Computed values

crystal, space group, system, theory, remark, result, measured
Gd3YO, "Pm-3m, #221", P = 0.5 GPa, PET-OMat-S (machine-learned potential), without LO-TO splitting, top zone-centre optical mode 266 cm-1, -
ZrCu2Ga, "Fm-3m, #225", uniaxially strained by -2.25% along [111], optB88-vdW, -, average volume per atom 14.9 Å^3/atom, -
CuRh3Al4, "Im-3m, #229", -, r2SCAN+rVV10, -, DOS within ~0.4 eV of E_F 0.408 states/eV per atom, -
Mg2PH, "R-3m, #166", -, SCAN, -, calculated lowest direct bandgap 3.130 eV, -
SrWO4, "P2/c, #13", -, GGA-PBEsol, -, mass density 6.750 g cm⁻³; mean NN distance 1.942 angstrom; unit-cell edge length a 5.387 angstrom; unit-cell edge length b 5.774 angstrom; lattice constant c 5.329 angstrom; β angle of the conventional unit cell 95.26 deg, "SrWO4 (tetragonal, I41/a): density = 6.372 g/cm³ (X-ray)"
rutile IrO2, -, uniaxially strained by -1% along [100], r²SCAN, -, lowest zone-center optical phonon frequency (negative if imaginary) 179.0 cm-1, -
Sn3SeS5, R3, -, optPBE-vdW, -, average volume per atom 24.9 Å^3/atom, -
MgCdZn4Se2Te4, "C222, #21", sheared by +2.4% between the [100] and [010] axes, HSE, -, calculated band gap 2.04 eV, -
K6Zn3O, C2/m, -, HSE, -, average volume per atom 37.7 Å^3/atom, -
CoCu2Al3, "C2/m, #12", -, GGA-PBEsol, -, mass density 6.022 g cm⁻³; mean NN distance 2.494 angstrom; unit-cell edge length a 8.219 angstrom; unit-cell edge length b 5.809 angstrom; lattice constant c 6.476 angstrom; β angle of the conventional unit cell 107.7 deg, -
MnAu2Ga, "Fm-3m, #225", uniaxially strained by +1.2% along [110], GGA-PBEsol, -, calculated band gap 0.00 eV, -
TiPtNiZn, "I-4m2, #119", uniaxially strained by -1.5% along [100], SevenNet-0 (machine-learned potential), -, "strain energy 0.562 meV/atom; σ (uniaxial, tension positive) -0.869 GPa", -
AgCd2InSe4, "I-42m, #121", -, GGA-PBEsol, -, elastic modulus C44 21.40 GPa; isotropic Poisson ratio (VRH) 0.372; aggregate compressional wave velocity V_P 3.567 km/s; isotropic aggregate V_S 1.612 km/s; Debye temperature from elastic constants 178.9 K, -
In2AlSb3, "Cm, #8", -, HSE12s, -, DOS within ~0.2 eV of E_F 0.325 states/eV per atom, -
NaSr2AcSe4, P2/m, -, GGA-PBEsol, -, harmonic average of the effective mass of holes over crystal directions 0.709 m_0; Hill-averaged shear modulus G_H 25.63 GPa; VRH-averaged elastic modulus E 64.25 GPa; maximum zone-centre vibrational frequency of the computational cell 165.9 cm-1; isotropic Poisson ratio (VRH) 0.253; aggregate compressional wave velocity V_P 3.868 km/s, -
GePTe3, "R-3, #148", -3% (0001) biaxial strain, vdW-DF3-opt2, -, average volume per atom 27.6 Å^3/atom, -
SrPt2Zn3, "P6/mmm, #191", -, r2SCAN+D3(BJ), -, DOS within ~0.2 eV of E_F 0.329 states/eV per atom, -
Na7SbO6, "R3, #146", -, GGA-PBEsol, -, E_form -1.45 eV atom⁻¹, -
ZrCuSn, P63mc, "+1.5% biaxial strain in the (0001) plane, other dimensions held", HSE, -, DOS within ~0.2 eV of E_F 0.373 states/eV per atom; strain energy 7.411 meV/atom; direction-averaged in-plane stress σ_ip (positive for tension) 4.115 GPa, -
CsTlBa2Br6, "R3, #146", -, PET-OMat-S (machine-learned potential), -, average volume per atom 47.1 Å^3/atom, -
LiMoOsAl, "F-43m, #216", -2.4% (001) biaxial strain, r2SCAN+SOC, -, DOS within ~0.2 eV of E_F 0.102 states/eV per atom; strain energy 13.51 meV/atom; direction-averaged in-plane stress σ_ip (positive for tension) -6.487 GPa, -
Sc6WO12, "R-3, #148", sheared by +1.8% between the [1-100] and [0001] axes, TPSSh, -, calculated lowest direct bandgap 4.389 eV, -
1T-HfSe2, -, uniaxially strained by -2.4% along [11-20], HSE06+D3(BJ), -, average volume per atom 23.0 Å^3/atom, -
La2InSn3Al4, "Amm2, #38", -, HSE, doubtful, DOS within ~0.2 eV of E_F 0.452 states/eV per atom, -
CoPdP, "P4/nmm, #129", -, PBEsol+DMFT, -, highest long-lived on-site d-electron moment in the paramagnetic (PM) phase 0.035 Bohr magnetons; maximum instantaneous local moment of a d shell 1.354 Bohr magnetons; mass enhancement m*/m 1.182, -
baddeleyite-type HfO2, -, uniaxially strained by +1% along [001], HSE12, -, calculated lowest direct bandgap 6.233 eV, "unstrained HfO2 (monoclinic, P21/c): smallest direct gap = 5.61 eV (powder, 300 K, diffuse reflectance)"
CaSnN2, "I-42d, #122", -, PET-OMat-S (machine-learned potential), doubtful: it relaxed to a cell whose proportions differ from the given one's by over 8%, elastic modulus C44 60.62 GPa; isotropic Poisson ratio (VRH) 0.317; aggregate compressional wave velocity V_P 5.247 km/s; isotropic aggregate V_S 2.718 km/s; Debye temperature from elastic constants 355.1 K, -
LiNbO3-type ZnPbO3, -, -, HSE, -, E_form -1.04 eV atom⁻¹, -
Ta4CP2N, P-3m1, -, r2SCAN+SOC, -, DOS within ~0.2 eV of E_F 0.421 states/eV per atom, -
Sc2CoIn, "P4/mmm, #123", -0.5% (100) biaxial strain, PET-OMat-S (machine-learned potential), -, average volume per atom 18.8 Å^3/atom, -
VMo2Mn, "F-43m, #216", -, MACE-MPA-0 (machine-learned potential), -, Hill-averaged shear modulus G_H 90.14 GPa; VRH-averaged elastic modulus E 240.5 GPa; elastic modulus C11 395.6 GPa; elastic modulus C12 164.4 GPa; elastic modulus C44 76.26 GPa; isotropic Poisson ratio (VRH) 0.334, -
Ca5MgS6, "C2/m, #12", -, HSE, -, calculated band gap 3.55 eV, -